| crystal | symmetry | system | method | remark | volume [Å³/atom] | measured |
|---|---|---|---|---|---|---|
| CuPt-ordered Ga<sub>0.5</sub>Al<sub>0.5</sub>As | R3m | external pressure of 1.5 GPa | DFT-r2SCAN | - | 22.4 | - |
| In3Ga2N4As | R3m | +1.5% uniaxial strain along [0001] | DFT-HSE06 | - | 16.0 | - |
| A15 Mo3Ge | Pm-3n | - | DFT-PBEsol | - | 14.7 | - |
| SnCu<sub>2</sub>Te<sub>3</sub> | Imm2 | (010) biaxial strain, ε = +2% | HSE12s | - | 30.0 | - |
| In2Ga2AlAs5 | Imm2 | - | DFT-HSE06 | - | 25.0 | - |
| HfSi | Cmcm | - | SevenNet-l3i5 (machine-learned potential) | - | 17.1 | HfSi (Pnma): volume 16.97 Å³/atom (diffraction) |
| AgCaSeCl | R-3m | (0001) biaxial strain, ε = +1.5% | HSE06+D3 | - | 24.9 | - |
| Sn<sub>5</sub>Se<sub>7</sub> | C2/m | - | DFT-r2SCAN | - | 27.7 | - |
| GaLuY<sub>2</sub>N | P4/mmm | - | DFT-r2SCAN | - | 20.6 | - |
| wurtzite CdO | - | - | DFT-PBEsol | - | 16.3 | CdO (Fm-3m): volume 12.94 Å³/atom (diffraction) |
| ordered GeS<sub>0.25</sub>Te<sub>0.75</sub> | C2/m | - | DFT-r2SCAN | - | 24.8 | - |
| Ba<sub>4</sub>SiGeO<sub>8</sub> | Pmn2<sub>1</sub> | external pressure of 4 GPa | DFT-PBEsol | - | 15.3 | - |
| GaPtZr | P6<sub>3</sub>/mmc | - | DFT-HSE06 | - | 17.1 | - |
| B1 SrO | - | - | MACE-MPA-0 (machine-learned potential) | - | 17.6 | volume 14.99 Å³/atom (diffraction) |
| InTi<sub>4</sub>C<sub>2</sub>Se | P-6m2 | - | DFT-r2SCAN | - | 14.2 | - |
| ordered Sn<sub>0.5</sub>Ge<sub>0.5</sub>Te | Pm | - | DFT-r2SCAN | - | 30.9 | - |
| Ge3SiO8 | Cmmm | - | LAK | - | 9.1 | - |
| WHfC | P31m | - | PET-OMAD-S (machine-learned potential) | - | 13.8 | - |
| AgF<sub>2</sub> | P2<sub>1</sub>/c | (001) biaxial strain, ε = -0.5% | DFT-r2SCAN | - | 14.7 | unstrained AgF2 (Pbca): volume 13.59 Å³/atom (diffraction) |
| WZnMgCaO<sub>6</sub> | R3 | - | WC | - | 11.5 | - |
| Ga<sub>3</sub>AsSe<sub>3</sub>Te<sub>3</sub> | R3m | - | r2SCAN+D3(BJ) | - | 24.5 | - |
| CaLaPt | Cmcm | - | vdW-DF-cx | - | 30.0 | - |
| HgAg<sub>2</sub>GeTe<sub>4</sub> | I-4 | (001) biaxial strain, ε = +0.75% | SG4 | - | 31.3 | - |
| MgCaO<sub>2</sub> | Pmmn | (001) biaxial strain, ε = +0.8% | DFT-r2SCAN | - | 11.7 | - |
| CoMo<sub>2</sub> | I4/mcm | - | EAM (force field) | - | 14.3 | - |
| NaPbSb | P63mc | - | AM05 | - | 32.3 | - |
| KHS | P2<sub>1</sub>/m | (001) biaxial strain, ε = -2.4% | BEEF-vdW | - | 23.9 | - |
| InS | Pnnm | - | DFT-r2SCAN | - | 24.9 | volume 23.29 Å³/atom (diffraction) |
| AlGaCaS<sub>4</sub> | Cmcm | - | TM | doubtful: the cell isn't fully relaxed | 22.5 | - |
| NaIBr<sub>6</sub> | R-3 | - | vdW-DF-C09 | - | 29.6 | - |
| Ti<sub>5</sub>S<sub>4</sub> | I4/m | - | DFT-r2SCAN | - | 16.5 | - |
| AlGa<sub>2</sub>N<sub>3</sub> | P3m1 | +3% [0001] uniaxial strain | DFT-PBEsol | - | 11.3 | - |